According to PBE+D3(BJ), LiCuF2 (#123) has a mean Fermi velocity of 2.033 10⁵ m/s.

At the r²SCAN+rVV10 level, Pt2CuAl (#123) (ε = +3.6% along [001], all other strain components zero) (remark: doubtful) shows a mean Fermi velocity of 5.749 10⁵ m/s.

At the DFT (PBEsol) level, PdTe2 (#164) (at 1.5 GPa) (remark: doubtful) shows a mean Fermi velocity of 6.483 10⁵ m/s.

At the DFT-LDA level, Pd3Ge (#221) shows a mean Fermi velocity of 2.605 10⁵ m/s.

According to DFT-LDA, PbSiGe2 (#156) (under biaxial strain of -1.5% in the (0001) plane) (remark: doubtful) has a mean Fermi velocity of 5.106 10⁵ m/s.

At the optB88-vdW level, TaTiCN (#156) (same cell size and shape as TaMoCN) (remark: doubtful) shows a mean Fermi velocity of 3.223 10⁵ m/s.

At the DFT (PBEsol) level, YGa3 (#221) (remark: doubtful) shows a mean Fermi velocity of 7.764 10⁵ m/s.

At the DFT (PBE) level, Fe2CoNi (P4/mmm) (remark: doubtful) shows a mean Fermi velocity of 2.321 10⁵ m/s.

According to SCAN, GaBNSb (Pmm2) (remark: doubtful) has a mean Fermi velocity of 8.261 10⁵ m/s.

At the DFT (PBE) level, TaNbC (P3m1) (+3% biaxial strain in the (11-20) plane, other dimensions held) (remark: doubtful) shows a mean Fermi velocity of 2.673 10⁵ m/s.

At the DFT (PBEsol) level, hcp Ag (P63/mmc) (remark: doubtful) shows a mean Fermi velocity of 12.89 10⁵ m/s.

According to DFT (PBEsol), HfN (P63/mmc) (remark: doubtful) has a mean Fermi velocity of 4.905 10⁵ m/s.

At the DFT-LDA level, CoNiGeSi (#25) (under biaxial strain of -3% in the (100) plane) shows a mean Fermi velocity of 3.082 10⁵ m/s.

At the DFT (PBEsol) level, CaTl2Sn (#123) (remark: doubtful) shows a mean Fermi velocity of 6.993 10⁵ m/s.

According to DFT (PBEsol), SnPb3 (#225) (same cell size and shape as ZnPb3) (remark: doubtful) has a mean Fermi velocity of 10.63 10⁵ m/s.

According to DFT (PBE), Heusler Co2MnSi (Fm-3m) has a mean Fermi velocity of 5.291 10⁵ m/s and a largest spin moment on one atom of 2.855 μB. Measurements on it find an ordered moment of 3.6 μB (L21, for Mn).

At the DFT (PBEsol) level, ordered ZrSi0.5Ge0.5 (#47) (same cell size and shape as Ti2SiGe) shows a mean Fermi velocity of 6.595 10⁵ m/s.

According to DFT (PBEsol), PdCd3 (#221) has a mean Fermi velocity of 11.76 10⁵ m/s, a shear modulus (Hill average) of 30.29 GPa, a Young's modulus (Hill average) of 83.02 GPa, an elastic constant C11 of 126.4 GPa, an elastic constant C12 of 96.84 GPa and an elastic constant C44 of 48.81 GPa.

According to DFT (PBEsol), L10 PtHg (remark: doubtful) has a mean Fermi velocity of 10.38 10⁵ m/s.

According to PBEsol+SOC, LiRh (P-6m2) (-2% biaxial strain in the (0001) plane) has a mean Fermi velocity of 4.415 10⁵ m/s.

According to DFT (PBEsol), Fe3Si (#221) has a mean Fermi velocity of 2.342 10⁵ m/s and a largest spin moment on one atom of 2.095 μB. Experiment gives Fe3Si (Fm-3m) an ordered moment of 1.2 μB (for Fe).

According to DFT (PBE), Nb2CN (#156) (remark: doubtful) has a mean Fermi velocity of 3.228 10⁵ m/s.

According to WC, NiCu (Pm-3m) (at 12 GPa) has a mean Fermi velocity of 2.180 10⁵ m/s and a largest spin moment on one atom of 0.136 μB.

According to DFT (PBE), CdPbAs2 (#115) has a mean Fermi velocity of 4.009 10⁵ m/s, a shear modulus (Hill average) of 16.62 GPa, a Young's modulus (Hill average) of 44.10 GPa, an elastic constant C11 of 66.57 GPa, an elastic constant C12 of 26.26 GPa and an elastic constant C13 of 35.05 GPa.

At the WC level, Ag3In (#164) (under biaxial strain of -1.2% in the (0001) plane) (remark: doubtful) shows a mean Fermi velocity of 11.98 10⁵ m/s.

At the DFT (PBEsol) level, SrCd2Ag (#123) shows a mean Fermi velocity of 5.658 10⁵ m/s, a shear modulus (Hill average) of 19.93 GPa, a Young's modulus (Hill average) of 52.38 GPa, an elastic constant C11 of 55.10 GPa, an elastic constant C12 of 40.25 GPa and an elastic constant C13 of 40.93 GPa.

At the r2SCAN meta-GGA level, TaSiCSn (#25) (remark: doubtful) shows a mean Fermi velocity of 3.335 10⁵ m/s.

According to revPBE, Sn2CGe (#160) (remark: doubtful) has a mean Fermi velocity of 6.472 10⁵ m/s.

According to DFT-LDA, L12 ScGa3 (#221) (remark: doubtful) has a mean Fermi velocity of 6.108 10⁵ m/s.

At the LDA+SOC level, CuZr (#221) (+2% (111) biaxial strain, out-of-plane dimension fixed) shows a mean Fermi velocity of 2.861 10⁵ m/s.

According to DFT (PBEsol), TiMoN2 (#123) (same cell size and shape as TiNbN2) (remark: doubtful) has a mean Fermi velocity of 5.182 10⁵ m/s.

At the r2SCAN meta-GGA level, ordered Mg0.5Zn0.5Te (#166) shows a mean Fermi velocity of 4.125 10⁵ m/s.